r²SCAN+rVV10 gives RbIF4 (I4/mcm) a calculated density of 3.93 g/cm³, a formation energy with respect to competing phases of 18 meV atom⁻¹ and an E_coh of 3.05 eV/atom.

r²SCAN gives Cs3RbAl4Cl16 (P-4) a total magnetic moment per atom of 0.00 μ_B/atom.

r²SCAN+rVV10 predicts that Pb2Ag2O3 (P-1) has an average volume per atom of 18.4 Å³ per atom.

GGA-PBE predicts that BaHgSnS4 (Ama2) has an E_f of -0.88 eV/atom.

r²SCAN+rVV10 gives Pu(OH)3 (P63) an average volume per atom of 9.4 Å³ per atom.

r²SCAN predicts that IrCr3N (Pm-3m) has a computed bandgap energy of 0.00 eV.

r²SCAN predicts that AlGdBa2O5 (P2_1/m) has a maximum local moment m_max of 6.81 μB, a magnetization of 0.00 T and an E(lowest non-FM order) − E(FM) of -1 meV per magnetic atom.

r²SCAN+rVV10 predicts that CrMn2F6 (P-1) has a calculated density of 3.99 g/cm³, a formation energy with respect to competing phases of 35 meV atom⁻¹ and an E_coh of 4.61 eV/atom.

r²SCAN+U gives Mo2FeO4 (C2/m) an E_f of -1.72 eV/atom.

r²SCAN+rVV10 predicts that Ta2RhIrSn2 (Pmmn) has a calculated density of 14.48 g/cm³, a formation energy with respect to competing phases of 294 meV atom⁻¹, an E_coh of 6.45 eV/atom and an electronic density of states at the Fermi level N(EF) of 0.60 per eV per atom.

r²SCAN predicts that FeUSi (Pnma) has an average volume per atom of 16.6 Å³ per atom. In the lab, it shows a volume of 16.23 Å³/atom (diffraction).

r²SCANh predicts that chalcopyrite lithium indium diselenide has an average volume per atom of 26.2 Å³ per atom.

r²SCAN predicts that Ir3Ni2Eu (P6/mmm) has a total magnetic moment per atom of 1.01 μ_B/atom.

GGA-PBE gives RhHf2 (I4/mcm) a total magnetic moment per atom of 0.00 μ_B/atom.

r²SCAN gives NaCl-type lanthanum arsenide a shear modulus of 44 GPa and a Young's modulus E of 109 GPa.

GGA-PBE gives Pt3Lu4Ge2 (P-62m) a calculated density of 13.08 g/cm³, a formation energy with respect to competing phases of 145 meV atom⁻¹, an E_coh of 5.48 eV/atom and an electronic density of states at the Fermi level N(EF) of 0.49 per eV per atom.

r²SCAN+rVV10 predicts that RbAuS (Pnma) has an E_f of -0.82 eV/atom.

BEEF-vdW predicts that LaYTe3 (Cmcm) has a total magnetic moment per atom of 0.00 μ_B/atom.

r²SCAN predicts that In2Ir (Fddd) has an E_f of -0.25 eV/atom.

r²SCAN+U predicts that ordered MnBr0.5Cl1.5 (P2_1) has an E_f of -1.52 eV/atom.

r²SCAN+rVV10 predicts that ReAg2I6 (P-62m) has a total magnetic moment per atom of 0.00 μ_B/atom.

r²SCAN+U predicts that Mn3Li3Rb2O8 (C222) has an E_f of -1.69 eV/atom.

r²SCAN+U+rVV10 predicts that NbCrCsCl6 (Cc) has an E_f of -1.60 eV/atom.

r²SCAN gives BaMgF4 (Cmc21) an average volume per atom of 14.5 Å³ per atom. Measurements on it find a volume of 14.43 Å³/atom (10 K, diffraction).